First-principles data

When MgAl2O4 (Cmcm) is measured, a = 2.798, b = 9.253, c = 9.446 Å (single crystal, single-crystal X-ray diffraction, on the paper's own axes). When MgAl2O4 (spinel, Fd-3m) is measured, the density is 3.58 g/cm³. Within DFT (PBEsol), MgAl2O4 (Cmcm) is found to have a lattice constant a of 2.782 Å, a lattice constant b of 9.192 Å, a lattice constant c of 9.382 Å, a density of 3.938 g/cm³ and a mean distance to the nearest neighbour of 1.904 Å.
RhSn (Pnma) (+2.4% biaxial strain in the (100) plane) was studied in r2SCAN meta-GGA, where its lattice constant a equals 5.707 Å, its lattice constant b equals 3.999 Å, its lattice constant c equals 6.765 Å, its density equals 9.534 g/cm³, its mean distance to the nearest neighbour equals 2.681 Å and its shortest distance from Rh to its first shell of neighbours equals 2.681 Å.
Within r2SCAN meta-GGA, Sc2Mn3Ga (R-3m) (at 5 GPa) is found to have a lattice constant a of 4.803 Å, a lattice constant c of 12.56 Å, a density of 6.440 g/cm³, a mean distance to the nearest neighbour of 2.563 Å and a mean distance from the Sc site to its 16 nearest neighbours of 2.914 Å.
Within DFT (PBEsol), GdSc2ZnN (P4/mmm) (at 7.5 GPa) is found to have a lattice constant a of 4.289 Å, a lattice constant c of 4.627 Å, a density of 6.371 g/cm³, a mean distance to the nearest neighbour of 2.356 Å, a shortest distance from Sc to its first shell of neighbours of 2.144 Å and a longest distance from Sc to its first shell of neighbours of 2.144 Å.
Within HSE06 hybrid DFT, Na5H4F (R-3m) is found to have a lattice constant a of 3.370 Å, a lattice constant c of 41.31 Å, a density of 1.691 g/cm³, a mean distance to the nearest neighbour of 2.380 Å, a shortest distance from H to its first shell of neighbours of 2.390 Å and a longest distance from H to its first shell of neighbours of 2.392 Å.
In experiments on TiPbO3 (Pm-3m), a = 3.964 Å (cubic perovskite, cubic phase). In experiments on TiPbO3 (P4mm), the density is 7.9 g/cm³ (single crystal). cubic perovskite TiPbO$_{3}$ was studied in r2SCAN meta-GGA, where its lattice constant a equals 3.940 Å, its density equals 8.230 g/cm³ and its mean distance to the nearest neighbour equals 2.133 Å.
W2S3Se (R3m) (-2.4% biaxial strain in the (0001) plane) was studied in r²SCAN+D3(BJ), where its lattice constant a equals 3.124 Å, its lattice constant c equals 76.36 Å, its density equals 8.382 g/cm³, its mean distance to the nearest neighbour equals 2.411 Å, its shortest distance from Se to its first shell of neighbours equals 2.504 Å and its longest distance from Se to its first shell of neighbours equals 2.505 Å.
Pd$_{3}$Co$_{2}$Fe$_{2}$ (R3m, rhombohedral) was studied in DFT (PBEsol), where its lattice constant a equals 2.668 Å, its lattice constant c equals 43.42 Å, its density equals 10.21 g/cm³ and its mean distance to the nearest neighbour equals 2.485 Å.
Na$_{6}$AsPS$_{8}$ (Pm, monoclinic) (ε_[001] = -1%, uniaxial) was studied in r2SCAN meta-GGA, where its lattice constant a equals 6.768 Å, its lattice constant b equals 8.545 Å, its lattice constant c equals 7.249 Å, its density equals 1.982 g/cm³, its mean distance to the nearest neighbour equals 2.330 Å and its shortest distance from P to its first shell of neighbours equals 2.039 Å.
Within r²SCAN+rVV10, MoNbSe$_{4}$ (R3m, rhombohedral) (at p = 1.5 GPa) is found to have a lattice constant a of 3.374 Å, a lattice constant c of 37.63 Å, a density of 6.776 g/cm³, a mean distance to the nearest neighbour of 2.558 Å and a mean distance from the Se site to its 3 nearest neighbours of 2.559 Å.
In$_{2}$Ge$_{2}$S$_{7}$ (Fd$\bar{3}$m, cubic) was studied in r2SCAN meta-GGA, where its lattice constant a equals 12.17 Å, its density equals 4.416 g/cm³, its mean distance to the nearest neighbour equals 2.453 Å, its shortest distance from In to its first shell of neighbours equals 2.635 Å and its longest distance from In to its first shell of neighbours equals 2.948 Å.
MgTaCo4Ga2 (P4/mmm) was studied in r2SCAN meta-GGA, where its lattice constant a equals 4.161 Å, its lattice constant c equals 5.778 Å, its density equals 9.634 g/cm³, its mean distance to the nearest neighbour equals 2.527 Å, its shortest distance from Mg to its first shell of neighbours equals 2.544 Å and its longest distance from Mg to its first shell of neighbours equals 2.544 Å.
SnTe$_{2}$ (P6$_{3}$mc, hexagonal) was studied in r²SCAN+D3(BJ), where its lattice constant a equals 4.153 Å, its lattice constant c equals 12.74 Å, its density equals 6.526 g/cm³, its mean distance to the nearest neighbour equals 2.964 Å, its shortest distance from Sn to its first shell of neighbours equals 2.960 Å and its longest distance from Sn to its first shell of neighbours equals 2.972 Å.
Within HSE06 hybrid DFT, Ag2In2STe3 (C2) (at 6 GPa) is found to have a lattice constant a of 13.13 Å, a lattice constant b of 6.276 Å, a lattice constant c of 6.007 Å, a density of 6.455 g/cm³, a mean distance to the nearest neighbour of 2.546 Å and a shortest distance from Ag to its first shell of neighbours of 2.445 Å.
As measured, PbCsBr3 (perovskite, Pnma) has a = 5.874 Å (on the paper's own axes). As measured, unstrained PbCsBr3 (orthorhombic, Pnma) has a density of 4.87 g/cm³ (300 K). orthorhombic PbCsBr$_{3}$ (Pnma, orthorhombic) (ε_[010] = -0.8%, uniaxial) was studied in r2SCAN meta-GGA, where its lattice constant a equals 9.893 Å, its lattice constant b equals 4.573 Å, its lattice constant c equals 16.97 Å, its density equals 5.017 g/cm³, its mean distance to the nearest neighbour equals 3.114 Å and its shortest distance from Br to its first shell of neighbours equals 2.868 Å.
Within r2SCAN meta-GGA, Y3Sc3Zn2N2 (R-3m) is found to have a lattice constant a of 6.478 Å, a lattice constant c of 31.75 Å, a density of 4.839 g/cm³ and a mean distance to the nearest neighbour of 2.448 Å.
Zn$_{3}$CrSe$_{4}$ (P$\bar{4}$3m, cubic) (ferromagnetic (001) sheets with alternating magnetization) was studied in DFT (PBEsol), where its lattice constant a equals 5.635 Å, its density equals 5.235 g/cm³ and its mean distance to the nearest neighbour equals 2.477 Å.
PtSnNbTe$_{6}$ (R3, rhombohedral) (+1% isotropic strain within the (0001) plane) was studied in r²SCAN+rVV10, where its lattice constant a equals 7.270 Å, its lattice constant c equals 17.37 Å, its density equals 7.346 g/cm³, its mean distance to the nearest neighbour equals 2.751 Å, its shortest distance from Nb to its first shell of neighbours equals 2.767 Å and its longest distance from Nb to its first shell of neighbours equals 2.814 Å.
Within r2SCAN meta-GGA, In$_{3}$Y$_{6}$O$_{2}$ (I4/mmm, tetragonal) (+2.4% isotropic strain within the (001) plane) is found to have a lattice constant a of 4.799 Å, a lattice constant c of 24.17 Å, a density of 5.427 g/cm³, a mean distance to the nearest neighbour of 2.579 Å, a shortest distance from In to its first shell of neighbours of 3.143 Å and a longest distance from In to its first shell of neighbours of 3.833 Å.
Within r2SCAN meta-GGA, GaFe$_{6}$Ge (P$\bar{6}$m2, hexagonal) (-3% isotropic strain within the (0001) plane) is found to have a lattice constant a of 5.015 Å, a lattice constant c of 4.289 Å, a density of 8.487 g/cm³, a mean distance to the nearest neighbour of 2.448 Å, a shortest distance from Ge to its first shell of neighbours of 2.508 Å and a longest distance from Ge to its first shell of neighbours of 2.613 Å.
Within r2SCAN meta-GGA, Ga$_{4}$Ca$_{3}$Si$_{2}$ (C2/m, monoclinic) (ε_[100] = -1%, uniaxial) is found to have a lattice constant a of 11.29 Å, a lattice constant b of 4.154 Å, a lattice constant c of 8.444 Å, a density of 3.852 g/cm³, a mean distance to the nearest neighbour of 2.652 Å and a shortest distance from Ga to its first shell of neighbours of 2.392 Å.
Cs4Au2AsSb (Amm2) was studied in r2SCAN meta-GGA, where its lattice constant a equals 7.046 Å, its lattice constant b equals 11.46 Å, its lattice constant c equals 7.893 Å, its density equals 5.848 g/cm³ and its mean distance to the nearest neighbour equals 3.119 Å.
Measurements on C5FeO5 (C2/c) find a = 11.71, b = 6.8, c = 9.28 Å (X-ray diffraction, on the paper's own axes). Within r²SCAN+D3(BJ), C$_{5}$FeO$_{5}$ (C2/c, monoclinic) (at p = 4.5 GPa) is found to have a lattice constant a of 10.83 Å, a lattice constant b of 6.236 Å, a lattice constant c of 8.487 Å, a density of 2.402 g/cm³, a mean distance to the nearest neighbour of 1.197 Å and a shortest distance from C to its first shell of neighbours of 1.138 Å.
Experiment gives unstrained Tl3AsSe3 (R3m) a = 9.8, c = 7.08 Å and a density of 7.83 g/cm³. Within DFT (PBEsol), Tl$_{3}$AsSe$_{3}$ (R3m, rhombohedral) (ε_[1$\bar{1}$00] = +2.25%, uniaxial) is found to have a lattice constant a of 9.957 Å, a lattice constant c of 6.896 Å, a density of 7.862 g/cm³, a mean distance to the nearest neighbour of 2.697 Å, a shortest distance from Se to its first shell of neighbours of 2.414 Å and a longest distance from Se to its first shell of neighbours of 2.416 Å.